Simulation summary

With PBEsol, we obtain for BeF2 (P6222) (remark: doubtful) a hole effective mass (harmonic mean over directions) of 4.801 mₑ.
With PBEsol, we obtain for Ga4Al4P3As5 (Pm) a shortest P–X distance (X in the first shell) of 2.364 angstrom and a largest P–ligand distance in the first coordination shell of 2.389 angstrom.
Calculations on ordered Ge0.4Si0.6C (P3m1, #156) (+3% biaxial strain parallel to (0001), zero out-of-plane strain) with HSE06@PBE yield a calculated energy band gap of 2.79 eV.
Calculations on tetragonal PbTiO3 (P4mm) (+2% biaxial strain in the (110) plane, other dimensions held) with PBE yield a mean nearest-neighbour (NN) spacing of 1.994 angstrom, a shortest O–X distance (X in the first shell) of 1.731 angstrom and a largest O–ligand distance in the first coordination shell of 2.011 angstrom.
With PBE0, we obtain for ordered Sn0.5Ge0.5Te (Cm, #8) a calculated min. direct gap of 1.119 eV.
Calculations on NbTaAsP (Imm2, #44) ((001) biaxial strain, ε = +0.75%) with r²SCAN (remark: doubtful: the average over energy may be far from the value at the Fermi level itself, and can even change the other way) yield a density of states within about 0.2 eV of the Fermi energy of 0.153 states/eV per atom.
With AM05, we obtain for ZnCd2MgO4 (P3m1, #156) (-1.5% biaxial strain parallel to (11-20), zero out-of-plane strain) a hole effective mass (harmonic mean over directions) of 0.349 mₑ.
With Stillinger-Weber (force field), we obtain for Zn2HgCdS4 (P3m1, #156) (40% unlike-species pairs, P3m1 ordering) an energy per atom referenced to the P3m1-ordered phase with 20% unlike pairs of 0.040 meV/atom.
With LDA, we obtain for CuTi (R-3m, #166) a mean atomic volume of 13.2 A^3/atom. Measurements on CuTi (P4/mmm) find a volume of 14.08 Å³/atom (diffraction).
With LDA, we obtain for cubic ZrO2 (Fm-3m, #225) a formation energy of -3.86 eV atom⁻¹. Experimentally, ZrO2 (baddeleyite, P21/c) has a formation enthalpy of -258.2 kcal/mol.
With PBEsol, we obtain for SnTiSr2O6 (Fm-3m, #225) ((001) biaxial strain, ε = +1%) a mean atomic volume of 12.8 A^3/atom.
Calculations on VBi2AsO8 (I-4, #82) ((110) biaxial strain, ε = +0.8%) with PBE yield an energy relative to the unstrained structure of 0.842 meV/atom and an average in-plane normal stress (+ tensile, − compressive) of 1.392 GPa.
Calculations on Ca2SnZrO6 (Fm-3m) (at 20 GPa) with PBE0@PBE yield a calculated energy band gap of 6.97 eV.
With PBEsol, we obtain for a sheet of Bi2AlSbTe6 (remark: doubtful) an EA of 4.21 eV.
With PET-MAD-S 1.6 (machine-learned potential), we obtain for Nb5N6 (P63/mcm, #193) ((10-10) biaxial strain, ε = -0.5%) a mean atomic volume of 11.1 A^3/atom. In the lab, unstrained Nb5N6 (P63/mcm) shows a volume of 11.02 Å³/atom (diffraction).
With SevenNet-0 (machine-learned potential), we obtain for TiHI (P63/mmc, #194) (remark: without LO-TO splitting) a highest phonon wavenumber at q = 0 (without LO–TO splitting) of 2576 cm-1.
With SevenNet-l3i5 (machine-learned potential), we obtain for Ru (Fm-3m, #225) a mean atomic volume of 14.0 A^3/atom. Measurements on Ru (P63/mmc) find a volume of 13.55 Å³/atom (diffraction).
Calculations on Li2GaPTe (P4/mmm) with PBEsol yield a mean atomic volume of 19.6 A^3/atom.
Calculations on Ga3Ge (C2/m, #12) with PBEsol yield a formation energy of 0.05 eV atom⁻¹.
Calculations on a two-dimensional (2D) nanosheet of Zr3GeSSe7 with r²SCAN (remark: doubtful) yield an EA of 5.79 eV.
With PBE+D3(BJ), we obtain for Sn3V2S8Se2 (P3m1, #156) a density of states within about 0.4 eV of the Fermi energy of 0.426 states/eV per atom, a spin polarization near E_F of 71.68 % and a maximum site-projected spin moment of 1.230 μ_B.
Calculations on SiO2 (P6222, #180) with PET-MAD-S 1.6+D3(BJ) (machine-learned potential) yield a total energy with respect to the P1 structure of -52.34 meV/atom.
With PBEsol, we obtain for ordered Sc0.25Al0.75N (Cm, #8) a mean atomic volume of 11.3 A^3/atom.
With MACE-MPA-0 (machine-learned potential), we obtain for MgSrS2 (R-3m, #166) a frequency of the lowest Γ-point optical mode (negative values denote imaginary frequencies) of 122.3 cm-1.
Calculations on AlIn2PSb2 (P3m1, #156) with MACE-MPA-0 (machine-learned potential) yield a modulus of rigidity (Hill average) of 19.85 GPa, a Young's modulus (Voigt–Reuss–Hill average) of 52.40 GPa, a C11 of 80.46 GPa, a C12 of 35.38 GPa, a C13 of 30.23 GPa and a C33 of 84.25 GPa.
With PET-OMAD-S (machine-learned potential), we obtain for Ti2HfCN2 (P3m1, #156) a modulus of rigidity (Hill average) of 167.4 GPa, a Young's modulus (Voigt–Reuss–Hill average) of 410.5 GPa, a C11 of 462.6 GPa, a C12 of 131.4 GPa, a C13 of 155.9 GPa and a C33 of 435.2 GPa.
Calculations on TlMo6Se8 (R-3, #148) with SCAN (remark: doubtful: it includes the strain energy of another functional's geometry) yield a formation energy of -0.55 eV atom⁻¹.
With PET-OMAD-S (machine-learned potential), we obtain for SnZnN2 (P-4m2, #115) a mean atomic volume of 13.4 A^3/atom.
With optB88-vdW, we obtain for NbTaTiC3 (P3m1, #156) a mean atomic volume of 10.9 A^3/atom.
With PW91, we obtain for xifengite (Fe5Si3) ((0001) biaxial strain, ε = +1%) a calculated energy band gap of 0.00 eV. As measured, unstrained Fe5Si3 (P63/mcm) has a band gap of 0 eV (metallic, no gap).
Calculations on TiMoTe4 (P21/m) (+1.5% biaxial strain in the (001) plane) with PBE+D3(BJ) yield a density of states within about 0.4 eV of the Fermi energy of 0.461 states/eV per atom, an energy relative to the unstrained structure of 3.789 meV/atom and an average in-plane normal stress (+ tensile, − compressive) of 1.757 GPa.
Calculations on GeSiN2O (P21, #4) (+2.25% biaxial strain parallel to (100), zero out-of-plane strain) with HSEsol (remark: doubtful: it includes the strain energy of another functional's geometry) yield an energy relative to the unstrained structure of 25.58 meV/atom.